First-principles data

Calculations on 1T-TiSe2 in P-3m1 (+1.5% uniaxial strain along [1-100], other dimensions held) with HSE06+D3(BJ) yield a calculated Eg of 0.00 eV. When unstrained TiSe2 (1T, normal state (1x1x1), P-3m1) is measured, the band gap is 0.08 eV (300 K, ARPES).